{"compound": "Mo₂Re₂S₃Te₅", "space_group": "P3m1", "system": "pressure: 1 GPa", "method": "r2SCAN+rVV10", "lattice parameter along the a axis [Å]": 3.406, "length of lattice vector c [Å]": 26.27, "ρ [g/cc]": 8.169, "mean NN distance [Å]": 2.580, "shortest center-to-vertex distance in the Te coordination polyhedron [Å]": 2.679, "distance from Te to its farthest first-shell neighbor [Å]": 2.712}
{"compound": "Cd₂Pb₃S₃Se₂", "space_group": "R-3m", "method": "mTASK", "calculated band-gap energy [eV]": 1.7}
{"compound": "LuNi₅", "space_group": "P6/mmm", "system": "uniaxially strained by +3% along [0001], zero transverse strain", "method": "PBEsol+DMFT", "largest local d moment surviving at long times in the paramagnet [Bohr magnetons]": 0.195, "maximum equal-time d-shell moment [Bohr magnetons]": 1.035, "quasiparticle mass enhancement factor m*/m_b": 1.832}
{"compound": "Sr₂HfBiO₆", "space_group": "P2₁/c", "method": "MS1", "density of states N(E) averaged over approximately E_F ± 0.4 eV [states/eV per atom]": 0.209}
{"compound": "C5FeO5", "space_group": "C2/c", "method": "SOGGA", "remark": "doubtful", "hole effective mass m_h* harmonically averaged over directions [m_e]": 6.152}
{"compound": "La₃CuSnSe₇", "space_group": "P6₃", "method": "r2SCAN", "hole effective mass m_h* harmonically averaged over directions [m_e]": 0.939}
{"compound": "RhAgP₂O₈", "space_group": "C2/m", "system": "under biaxial strain of +3% in the (001) plane", "method": "PBEsol", "density of states N(E) averaged over approximately E_F ± 0.4 eV [states/eV per atom]": 0.527, "largest single-site spin moment (m_max) [Bohr magnetons]": 0.000}
{"compound": "SrAgTeI", "space_group": "P4/nmm", "method": "LMBJ", "hole effective mass m_h* harmonically averaged over directions [m_e]": 1.366}
{"compound": "Ca₂AgPd₃Al₄", "space_group": "P-4m2", "method": "PET-OMAD-S (machine-learned potential)", "heat of formation [eV per atom]": -0.6}
{"compound": "Zr₄MoN₄", "space_group": "I4/m", "system": "under biaxial strain of -0.75% in the (001) plane", "method": "r2SCAN", "lattice parameter along the a axis [Å]": 7.018, "length of lattice vector c [Å]": 4.603, "ρ [g/cc]": 7.571, "mean NN distance [Å]": 2.212, "shortest center-to-vertex distance in the Zr coordination polyhedron [Å]": 2.211, "distance from Zr to its farthest first-shell neighbor [Å]": 2.302}
{"compound": "CrPt₂In", "space_group": "P4/mmm", "system": "+2.4% equibiaxial strain in (001), other strain components zero", "method": "PBEsol", "total magnetic moment per atom [μ_B/atom]": 0.0}
{"compound": "C₁₄H₁₄Cl₂N₂OCd", "space_group": "P-1", "method": "LDA", "calculated direct gap E_g,dir [eV]": 2.009}
{"compound": "AlAuB₄", "space_group": "P6/mmm", "system": "pressure: 9 GPa", "method": "HSE12s", "density of states N(E) averaged over approximately E_F ± 0.2 eV [states/eV per atom]": 0.092}
{"compound": "Al₂SSe₂", "space_group": "I4₁md", "method": "PBEsol", "remark": "without LO-TO splitting", "highest-frequency Γ mode without LO–TO splitting [1/cm]": 497}
{"compound": "MgPb₂Sn₃Te₅Se", "space_group": "Cm", "method": "PET-MAD-S 1.6 (machine-learned potential)", "heat of formation [eV per atom]": -0.5}
{"compound": "BaSn2O3", "space_group": "C2/c", "system": "at 2 GPa", "method": "PBEsol", "50th-percentile optical transition energy [eV]": 4.275}
{"compound": "Hf₂Pt₃Cu₃", "space_group": "Pmmm", "system": "pressure: 4.5 GPa", "method": "PBEsol", "cell volume per atom [Å3/atom]": 15}
{"compound": "In₃Al₂Sb₃As₂", "space_group": "Cm", "system": "under biaxial strain of -1% in the (001) plane", "method": "MACE-MPA-0 (machine-learned potential)", "cell volume per atom [Å3/atom]": 30}
{"compound": "Ti₅Pt₃", "space_group": "P-4m2", "method": "PET-MAD-S 1.6 (machine-learned potential)", "remark": "without LO-TO splitting", "highest-frequency Γ mode without LO–TO splitting [1/cm]": 316}
{"compound": "Cd3SbBr3", "space_group": "Pm", "method": "r2SCAN", "cell volume per atom [Å3/atom]": 36}
{"compound": "SnGeO₄", "space_group": "Cmmm", "system": "under biaxial strain of -1.2% in the (100) plane", "method": "rigid-ion Morse (force field)", "strain energy [meV per atom]": 4.711, "mean in-plane stress (negative in compression) [GPa]": -6.045}
{"compound": "MgAg₂HfSe₄", "space_group": "I-4", "method": "HSE06", "heat of formation [eV per atom]": -0.9}
{"compound": "α-magnesium sesquicarbide", "system": "pressure: 6 GPa", "method": "mTASK", "photon energy at which the absorption coefficient reaches 10 μm⁻¹ [eV]": 4.022, "optical reflectivity at a wavelength of 589 nm [%]": 16.03, "589 nm refractive index": 2.335, "imaginary refractive index (589 nm)": 0.000, "193 nm refractive index": 1.604, "imaginary refractive index (193 nm)": 1.824}
{"compound": "C₂H₁₂Ga₂N₂", "space_group": "P2₁/c", "system": "pressure: 8 GPa", "method": "HSE06+D3(BJ)", "calculated band-gap energy [eV]": 5.4}
{"compound": "KAuTeSe2", "space_group": "C2/c", "method": "OFR2", "CBM effective mass [m_e]": 0.38}
{"compound": "V4CrSe4", "space_group": "I4/m", "system": "on the lattice of V4CrTe4", "method": "PBEsol", "calculated band-gap energy [eV]": 0.3}
{"compound": "HfZr₃Co₄Pt₄In₄", "space_group": "P-43m", "system": "parallel spins", "method": "PBEsol", "lattice parameter along the a axis [Å]": 6.406, "ρ [g/cc]": 12.17, "mean NN distance [Å]": 2.766}
{"compound": "C₆H₁₂N₃OP", "space_group": "R3m", "method": "rVV10", "cell volume per atom [Å3/atom]": 8, "lab value": "volume 7.89 Å³/atom (diffraction)"}
{"compound": "ReMo2S3Se3", "space_group": "P3m1", "method": "rev-vdW-DF2", "heat of formation [eV per atom]": -0.6}
{"compound": "Ta2TiO6", "space_group": "C2/m", "system": "C2/m order with 67% unlike pairs", "method": "r2SCAN-L", "density of states N(E) averaged over approximately E_F ± 0.4 eV [states/eV per atom]": 0.401, "spin polarization ratio near the Fermi energy [%]": 38.45, "largest single-site spin moment (m_max) [Bohr magnetons]": 1.026}
{"compound": "RuAgCo₂Al₄", "space_group": "I4/mmm", "method": "PET-OMat-S (machine-learned potential)", "B_0 [GPa]": 159}
{"compound": "Hg₂Cd₃Se₄Te", "space_group": "Imm2", "system": "under biaxial strain of +1% in the (100) plane", "method": "r2SCAN", "strain energy [meV per atom]": 1.233, "mean in-plane stress (negative in compression) [GPa]": 0.734}